Computed values

1. B1 SrTe, +0.8% biaxial strain parallel to (001): DFT-LDA (remark: without LO-TO splitting) ω_max(Γ) 128 1/cm
2. zinc-blende SiGe (F-43m): r2SCAN meta-GGA (remark: without LO-TO splitting) ω_max(Γ) 413 1/cm [measured: Si0.5Ge0.5 (diamond-type random alloy, Fd-3m): highest zone-centre phonon 490 cm⁻¹ (film, 300 K, Raman scattering)]
3. LiAg3 (Pm-3m, No. 221): r2SCAN meta-GGA (remark: without LO-TO splitting) ω_max(Γ) 294 1/cm
4. ordered Ge0.5Si0.5O2 (P21, No. 4), -1% biaxial strain parallel to (001): PET-OMat-S (machine-learned potential) (remark: without LO-TO splitting) ω_max(Γ) 1129 1/cm
5. ordered Sc0.5Al0.5N (R-3m, No. 166): DFT (PBE) (remark: without LO-TO splitting) ω_max(Γ) 668 1/cm
6. CaSrTi2O6 (P4/mmm, No. 123): PET-OMAD-S (machine-learned potential) (remark: without LO-TO splitting) ω_max(Γ) 818 1/cm
7. CuCoAl2 (Fm-3m, No. 225): PET-OMat-S (machine-learned potential) (remark: without LO-TO splitting) ω_max(Γ) 312 1/cm
8. AcH2 (Fm-3m, No. 225): DFT (PBEsol) (remark: without LO-TO splitting) ω_max(Γ) 947 1/cm
9. ZrRuN2 (R-3m, No. 166), (0001) biaxial strain, ε∥ = +2%, ε⊥ = 0: DFT (PBE) (remark: without LO-TO splitting) ω_max(Γ) 532 1/cm
10. tetradymite-type Sb2SeTe2 (R-3m), +0.8% biaxial strain in the (0001) plane: vdW-DF-C09 (remark: without LO-TO splitting) ω_max(Γ) 176 1/cm [measured: unstrained Sb2SeTe2 (rhombohedral tetradymite-type, R-3m): highest zone-centre phonon 168 cm⁻¹ (300 K, polarised micro-Raman)]
11. ordered Ge0.25Si0.75 (P2/m, No. 10), (100) biaxial strain, ε∥ = -2.4%, ε⊥ = 0: r2SCAN meta-GGA (remark: without LO-TO splitting) ω_max(Γ) 531 1/cm [measured: Ge0.25Si0.75 (diamond-type random alloy, Fd-3m): highest zone-centre phonon 502 cm⁻¹ (film, 300 K, Raman scattering)]
12. cubic BaSnO3 (Pm-3m): DFT (PBEsol) (remark: without LO-TO splitting) ω_max(Γ) 617 1/cm [measured: highest zone-centre phonon 723 cm⁻¹ (cubic perovskite, single crystal, LO3 mode, flux-grown, far-IR spectroscopy)]